DFT results

A sheet of Mo4SeS3Te4 was studied in DFT (LDA), where its directional harmonic mean hole mass ⟨1/mh*⟩⁻¹ equals 5.751 m0. Within PET-MAD-S 1.6+D3(BJ) (machine-learned potential), a sheet of Be2PI [R3m] (1 monolayer) is found to have an energy of cleavage of 0.3 J/m^2. The (001) surface of CoIr2 [C2/c] (8.6 Å film) was studied in DFT-PBEsol (remark: doubtful), where its net magnetic moment μ equals 0.4 Bohr magnetons per atom. Within DFT (LDA), the (010) surface of Li4AlTaO6 [Amm2] (15.5 Å film) is found to have an ionisation energy of 5.4 eV. Within hybrid DFT (HSE06), ScInSiGeO7 [P1] (remark: doubtful: it includes the strain energy of another functional's geometry) is found to have a ΔE_mix vs. C2 ScInGe2O7 and C2 ScInSi2O7 of 5.803 meV/atom. N substituting for C (site 2 of 4) in NbSi3C4 [P3m1] (1 in 16) was studied in BLYP (remark: doubtful: it includes the strain energy of another functional's geometry), where its substitution energy equals -1.6 eV. Within BLYP, the (010) surface of In2O3 [Pbcn] (5.5 Å film) is found to have an EA of 5.3 eV. As measured, In2O3 (Ia-3) has an electron affinity of 4.3 eV. Within LDA (VWN), a sheet of lead monoxide [Pmn2_1] (2 layers thick) is found to have a theoretical direct gap Eg,dir of 2.030 eV. As measured, bulk PbO (P4/nmm) has a smallest direct gap of 2.84 eV (300 K, optical absorption). Within DFT (LDA), CoAgAl2 (110) [P4/mmm] (8.1 Å thick) is found to have a vacuum work function of 5.0 eV. Within DFT (r2SCAN), neutral Va_{Sb} in dicopper antimonide [P4/nmm] (24-atom supercell) is found to have an avg. 1NN radial relaxation around the defect (+ outward, − inward) of -0.004 Å and a maximum host-atom displacement Δr_max of 0.164 Å. Within PBE+D3(BJ), neutral Va_{Mo} in MoNbS2Se2 [P3m1] (24-atom supercell) is found to have an avg. 1NN radial relaxation around the defect (+ outward, − inward) of 0.028 Å and a maximum host-atom displacement Δr_max of 0.441 Å. Lu_{Ba} in BaTaO3 [Pm-3m] (1 out of 8) was studied in DFT-PBE, where its substitution energy equals 2.1 eV. Within DFT (r2SCAN), ordered MgSnSi0.5Ge0.5O5 [Cm] is found to have a volume per atom of 11 Å^3/atom. Within DFT (LDA), ordered Ta0.5Nb0.5C (11-20) [P-6m2] (7.5 Å thick) is found to have an average nearest-neighbour interatomic distance of 2.118 Å, a slab thickness d between the centres of the outermost atoms of 5.907 Å and a shortest nearest-neighbor distance of 2.020 Å. Within DFT-PBE, alpha-NaFeO2-type sodium indate (with +2.4% equibiaxial strain parallel to (0001) in the ordered crystal's frame) is found to have a theoretical largest energy gap near the Fermi level of 1.743 eV and a theoretical HOMO-LUMO gap of 1.743 eV. As measured, unstrained NaInO2 (rhombohedral delafossite, R-3m) has a band gap of 3.9 eV (powder, diffuse reflectance spectroscopy). Co_{Mn} in MnFe3 [Cmmm] (doped with 11.1% cobalt) was studied in DFT-PBE (remark: doubtful), where its DOS near EF (about ±0.4 eV) equals 1.059 states/eV per atom, its spin polarization around the Fermi energy equals 25.61 %, its total magnetic moment per cell equals 66.95 μ_B and its maximum local spin moment equals 2.364 μ_B.